{"formula": "La2Pd2Pt6P", "sg": "Amm2", "xc": "r2SCAN meta-GGA", "distance between the nearest platinum and phosphorus atoms [angstrom]": 2.24, "distance between the nearest palladium and phosphorus atoms [angstrom]": 2.28, "nearest-neighbour spacing d(Pt–Pt) [angstrom]": 2.67, "distance between the nearest lanthanum and platinum atoms [angstrom]": 3.02}
{"formula": "K3(B12H12)I", "sg": "R-3m", "xc": "r2SCAN meta-GGA", "formation energy [eV atom⁻¹]": -0.5}
{"formula": "ScHf3Zn4", "sg": "Pmmm", "xc": "r2SCAN meta-GGA", "n(Sc 3d) per atom summed over filled states": 2.2, "centre of gravity of the occupied Sc 3d states with respect to the Fermi energy [eV]": -1.57, "n(Hf 5d) per atom summed over filled states": 3.6, "centre of gravity of the occupied Hf 5d states with respect to the Fermi energy [eV]": -1.86, "n(Zn 3d) per atom summed over filled states": 9.9, "centre of gravity of the occupied Zn 3d states with respect to the Fermi energy [eV]": -7.30}
{"formula": "C3H9Cl2N5", "sg": "P-1", "xc": "r²SCAN+rVV10 shifted to the HSE06 gap", "principal index of refraction at λ = 589 nm with vibration direction 34° from c": 1.57, "n(589 nm) at 9° from the b axis": 1.76, "refractive index at 589 nm in a direction 38° from the a axis": 1.86}
{"formula": "Y8PtAs3Te4", "sg": "R-3m", "xc": "r²SCAN+rVV10", "theoretical bandgap energy [eV]": 0.0}
{"formula": "SrCa5Bi6", "sg": "P2/m", "xc": "r²SCAN+rVV10", "spectral reflectance R(λ) at 450 nm [%]": 31, "spectral reflectance R(λ) at 550 nm [%]": 47, "spectral reflectance R(λ) at 633 nm [%]": 55, "spectral reflectance R(λ) at 650 nm [%]": 55}
{"formula": "queitite (Pb4Zn2Si3O11(SO4))", "xc": "r2SCAN meta-GGA", "atomic volume [Å^3/atom]": 14, "measured": "volume 14.39 Å³/atom (diffraction)"}
{"formula": "MgPtCm2O6", "sg": "P21/c", "xc": "r2SCAN meta-GGA", "me* [m₀]": 2.60}
{"formula": "C10H18N2O3", "sg": "P21", "xc": "r²SCAN+rVV10", "me* along b [m₀]": 12, "electron effective mass me* along the a direction [m₀]": 20}
{"formula": "CsNiHfS3", "sg": "Cmcm", "xc": "r2SCAN meta-GGA", "centre of gravity of the occupied S 3p states with respect to the Fermi energy [eV]": -3.91}
{"formula": "Ca2CuAuP2", "sg": "P-6m2", "xc": "r2SCAN meta-GGA", "mean atoms-in-molecules (AIM) charge on Ca [e]": 1.46, "mean atoms-in-molecules (AIM) charge on Cu [e]": -0.07, "mean atoms-in-molecules (AIM) charge on Au [e]": -0.69, "mean atoms-in-molecules (AIM) charge on P [e]": -1.08}
{"formula": "V3Fe2Ga2", "sg": "R-3m", "xc": "r2SCAN meta-GGA", "normalized volume derivative of the magnetic moment, (V/M)(dM/dV)": 3.15, "K [GPa]": 126}
{"formula": "Nb2Se3", "sg": "P3m1", "xc": "r²SCAN+rVV10", "saturation magnetic polarisation Js [T]": 0.018, "spin polarization ratio at the Fermi level [%]": 28}
{"formula": "CoAg3Zn4", "sg": "P4/mmm", "xc": "r2SCAN meta-GGA", "elastic tensor component C11 [GPa]": 145, "elastic tensor component C12 [GPa]": 91.2, "elastic tensor component C13 [GPa]": 103, "elastic tensor component C33 [GPa]": 121, "elastic tensor component C44 [GPa]": 69.0, "elastic tensor component C66 [GPa]": 62.7}
{"formula": "AgSCN", "sg": "C2/c", "xc": "r2SCAN meta-GGA", "rigidity modulus [GPa]": 8.0, "modulus of elasticity [GPa]": 21.5, "Poisson's ratio σ": 0.35, "calculated density [g/cm³]": 3.85, "K [GPa]": 19.7, "AU": 4.1, "measured": "density 3.746 g/cm³"}
{"formula": "Ba3BP3O12", "sg": "Ibca", "xc": "r2SCAN meta-GGA", "me* [m₀]": 0.53}
{"formula": "K2PmPuO6", "sg": "Fm-3m", "xc": "r2SCAN meta-GGA", "formation energy [eV atom⁻¹]": -2.7}
{"formula": "Na2PbPuF8", "sg": "Pmmm", "xc": "r2SCAN meta-GGA", "distance between the nearest plutonium and fluorine atoms [angstrom]": 2.21, "distance between the nearest sodium and fluorine atoms [angstrom]": 2.31, "distance between the nearest lead and fluorine atoms [angstrom]": 2.45}
{"formula": "BaCaPa2O7", "sg": "I-4m2", "xc": "HSE06 hybrid DFT", "theoretical bandgap energy [eV]": 5.0}
{"formula": "Lu3SnC", "sg": "Pm-3m", "xc": "r2SCAN meta-GGA", "remark": "metallic, and in good metals electrons carry most of the heat", "electronic thermal conductivity from the Wiedemann–Franz law at 300 K [W/m·K]": 25, "B/G ratio": 1.25, "vl [km s⁻¹]": 4.41, "shear sound velocity [km s⁻¹]": 2.74, "average elastic wave velocity vm [km s⁻¹]": 3.02, "Debye temperature [K]": 325, "minimum phonon thermal conductivity [W/m·K]": 0.72}
{"formula": "Cs2Th(SH)2S2", "sg": "P-1", "xc": "r²SCAN+rVV10", "energy separation ΔE to the next valence band [eV]": 0.09}
{"formula": "Ag2MgF4", "sg": "Cmmm", "xc": "r2SCAN meta-GGA", "E_hull [meV/atom]": 41, "atomization energy per atom [eV atom⁻¹]": 3.84, "calculated density [g/cm³]": 5.75}
{"formula": "La3Rh4Ge2", "sg": "C2/m", "xc": "r2SCAN meta-GGA", "spectral reflectance R(λ) at 450 nm [%]": 51, "spectral reflectance R(λ) at 550 nm [%]": 53, "spectral reflectance R(λ) at 633 nm [%]": 55, "spectral reflectance R(λ) at 650 nm [%]": 55}
{"formula": "Rb2Ag2PdCl6", "sg": "C2/m", "xc": "r²SCAN+rVV10 shifted to the HSE06 gap", "energy at which direct absorption first reaches 1 per micrometre [eV]": 3.13, "theoretical E_onset − Eg [eV]": 0.30, "energy at which direct absorption first reaches 10 per micrometre [eV]": 4.02, "direct absorption coefficient at 589 nm [per μm]": 0.00, "limiting efficiency of a 0.5-micrometre-thick solar cell based on the direct absorption spectrum [%]": 4.0}
{"formula": "SrRh", "sg": "Cmcm", "xc": "r2SCAN meta-GGA", "spectral reflectance R(λ) at 450 nm [%]": 47, "spectral reflectance R(λ) at 550 nm [%]": 46, "spectral reflectance R(λ) at 633 nm [%]": 46, "spectral reflectance R(λ) at 650 nm [%]": 46}
{"formula": "Co2SiP", "sg": "P21/c", "xc": "r2SCAN meta-GGA", "small-sphere absorption in water over the 400–700 nm range [μm²/μm³]": 12, "small-sphere absorption in water over the 700–1350 nm range [μm²/μm³]": 3.0}
{"formula": "NaCaNbO4", "sg": "Cmcm", "xc": "r²SCAN with spin–orbit coupling", "valence-band spin splitting [meV]": 0.00, "valence-band spin-splitting constant [eV Å]": 0.00, "spin splitting of the conduction band [meV]": 0.00, "SOC-induced spin-splitting parameter α (conduction band) [eV Å]": 0.00}
{"formula": "TaCr2Pt8", "sg": "Immm", "xc": "r2SCAN meta-GGA", "largest local spin moment inside an integration sphere [μB]": 2.99}
{"formula": "In8Bi3", "sg": "C2/m", "xc": "r²SCAN+rVV10", "spectral reflectance R(λ) at 450 nm [%]": 81, "spectral reflectance R(λ) at 550 nm [%]": 79, "spectral reflectance R(λ) at 633 nm [%]": 79, "spectral reflectance R(λ) at 650 nm [%]": 79}
{"formula": "AcZnPuO6", "sg": "P312", "xc": "r2SCAN meta-GGA", "formation energy [eV atom⁻¹]": -2.6}
{"formula": "Ca3Ag4Al4", "sg": "I-43m", "xc": "r2SCAN meta-GGA", "spectral reflectance R(λ) at 450 nm [%]": 58, "spectral reflectance R(λ) at 550 nm [%]": 64, "spectral reflectance R(λ) at 633 nm [%]": 62, "spectral reflectance R(λ) at 650 nm [%]": 62}
{"formula": "GaSiAsS", "sg": "P3m1", "xc": "r²SCAN+rVV10", "E_hull [meV/atom]": 82, "atomization energy per atom [eV atom⁻¹]": 3.92, "calculated density [g/cm³]": 3.79}